| compound | symmetry | system | measured | functional | remark | result |
|---|---|---|---|---|---|---|
| tetragonal Al4CoPt2 | P4/mmm, #123 | - | - | HISS | without LO-TO splitting | highest phonon wavenumber at q = 0 (without LO–TO splitting) 365 cm-1 |
| tetragonal SnHfSr3O7 | I4mm, #107 | - | - | evGW0@r2SCAN | - | theoretical direct band gap 5.555 eV |
| K2Au2SeS5 | C2 | - | - | hybrid DFT (HSE06) | - | lattice constant a 6.492 angstrom; unit-cell parameter b 12.39 angstrom; c-axis lattice parameter 7.509 angstrom; mass per unit volume 3.963 g/cm³; mean nearest-neighbour (NN) spacing 2.390 angstrom; ∠(a, c) of the conventional cell 99.23 degrees |
| PuPt2Si2 | P4/nmm | +0.5% biaxial strain in the (001) plane | - | DFT (PBEsol) | not the ground state | lattice constant a 4.200 angstrom; c-axis lattice parameter 9.725 angstrom; mass per unit volume 13.37 g/cm³; mean nearest-neighbour (NN) spacing 2.560 angstrom; min. Pu–1NN distance 3.166 angstrom; longest Pu bond length in the first coordination shell 3.259 angstrom |
| FePt3Cd2 | P4/mmm | - | - | HSE12s | - | atomic volume 16.2 A^3/atom |
| A15 PtV3 | - | - | band gap = 0 eV (a metal, no gap) | revTPSS | - | theoretical E_g 0.00 eV |
| Mo3Rh | Pm-3n | - | - | DFT (LDA) | - | density of states within about 0.2 eV of the Fermi energy 1.300 states/eV per atom |
| cubic NiSr3O4 | Pm-3m, #221 | - | - | DFT (PBEsol) | not the ground state | formation energy per atom -2.00 eV/atom |
| rhombohedral AgSmO2 | R-3m, #166 | - | - | DFT (PBEsol) | - | density of states within about 0.2 eV of the Fermi energy 1.355 states/eV per atom; mean carrier speed at the Fermi energy 0.638 10⁵ m/s; near-E_F spin polarization 100 %; maximum atom-resolved spin moment 5.021 μB |
| tetragonal Pt2W2TiTa3 | I4mm, #107 | - | - | EAM (force field) | - | atomic volume 17.0 A^3/atom |
| tetragonal MnRbSb | P4/nmm, #129 | on the lattice of RbMnBi | unstrained MnRbSb (P4/nmm): ordered moment = 4.22 μB (powder, for Mn, 9.9 K, neutron diffraction) | DFT (r2SCAN) | - | maximum atom-resolved spin moment 4.430 μB |
| In5Ga3P4As4 | Cm | - | - | hybrid DFT (HSE06) | - | min. Ga–1NN distance 2.391 angstrom; longest Ga bond length in the first coordination shell 2.497 angstrom |
| tetragonal Ga2NiCo2AuFe2 | P-4m2, #115 | - | - | DFT (r2SCAN) | doubtful: it relaxed to a cell whose proportions differ from the given one's by over 8% | atomic volume 12.7 A^3/atom |
| tetragonal FeAgS2 | I-4, #82 | - | - | DFT (PBEsol) | - | formation energy per atom -0.27 eV/atom |
| monoclinic AlLuCl6 | C2, #5 | - | - | r2SCAN+D3(BJ) | - | atomic volume 25.1 A^3/atom |
| tetragonal ScSe4 | P4/mcc, #124 | - | - | HSE12s | - | density of states within about 0.2 eV of the Fermi energy 0.234 states/eV per atom |
| orthorhombic Ag2SiO3 | P2_12_12_1, #19 | +1.6% uniaxial strain along [010], other dimensions held | - | r2SCANh | - | theoretical E_g 1.80 eV |
| CsBrF6 | R-3m | - | - | DFT (r2SCAN) | - | Hill shear modulus 5.63 GPa; E_Hill 15.23 GPa; elastic modulus C11 34.66 GPa; elastic modulus C12 13.42 GPa; elastic modulus C13 5.78 GPa |
| orthorhombic Ga2PbSe2Te2 | Cccm, #66 | - | - | hybrid DFT (HSE06) | without LO-TO splitting | highest phonon wavenumber at q = 0 (without LO–TO splitting) 266 cm-1 |
| AuAg4 | I4/m | - | - | BEEF-vdW | - | atomic volume 18.6 A^3/atom |
| hexagonal SnGaPt2Mg4 | P-6m2, #187 | -0.5% uniaxial strain along [1-100] | - | r2SCAN-L | - | density of states within about 0.2 eV of the Fermi energy 0.175 states/eV per atom |
| triclinic Zn2CuP2O8 | P-1, #2 | -2.4% biaxial strain in the (100) plane | - | hybrid DFT (HSE06) | - | maximum atom-resolved spin moment 0.758 μB; ΔE vs. the undeformed cell 7.040 meV/atom; ⟨σ_∥⟩ (tension positive) -4.008 GPa |
| trigonal Mo2HfS8 | P-3m1, #164 | - | - | SCAN | - | electron effective mass 0.70 mₑ |
| triclinic AuPd3Lu | P1, #1 | - | - | hybrid DFT (HSE06) | - | theoretical E_g 0.00 eV |
| trigonal MoTiW2S8 | P3m1, #156 | -1.6% biaxial strain in the (0001) plane | - | rev-vdW-DF2 | - | atomic volume 17.8 A^3/atom |
| monoclinic Bi4P4Se8TeS3 | Pm, #6 | - | - | PET-MAD-S 1.6+D3(BJ) (machine-learned potential) | - | lowest optical phonon frequency at Γ (imaginary shown as negative) -138.0 cm-1 |
| tetragonal GaY4Mg3 | P4/mmm, #123 | - | - | DFT (r2SCAN) | - | spectral reflectance at 589 nm 52.11 %; real refractive index (589 nm) 2.676; optical extinction coefficient at a wavelength of 589 nm 2.973; real refractive index (193 nm) 1.056; optical extinction coefficient at a wavelength of 193 nm 2.054 |
| monoclinic MoZrTi2C4 | C2/m, #12 | - | - | DFT (PBEsol) | - | density of states within about 0.2 eV of the Fermi energy 0.337 states/eV per atom; Hill shear modulus 194.5 GPa; E_Hill 473.6 GPa; Poisson's ratio (Voigt–Reuss–Hill average) 0.218; longitudinal sound velocity v_l (polycrystalline) 9.115 km s⁻¹; aggregate shear-wave velocity V_S 5.475 km s⁻¹ |
| rhombohedral MgCN2 | R-3m, #166 | -2% uniaxial strain along [0001] | - | vdW-DF-cx | - | orientationally averaged effective hole mass (harmonic average) 1.206 mₑ; ΔE vs. the undeformed cell 4.721 meV/atom; uniaxial stress (tension positive) -6.711 GPa |
| ScCo2Sn | Pm-3m | - | - | HSE12s | doubtful: it includes the strain energy of another functional's geometry | ΔE vs. Fm-3m order 209.2 meV/atom |
| cubic Xe | Im-3m, #229 | - | - | rVV10 | doubtful | orientationally averaged effective hole mass (harmonic average) 1.179 mₑ |
| triclinic C3H7AsO2 | P-1, #2 | - | - | MACE-MPA-0 (machine-learned potential) | doubtful: it includes the strain energy of another functional's geometry | formation energy per atom -0.40 eV/atom |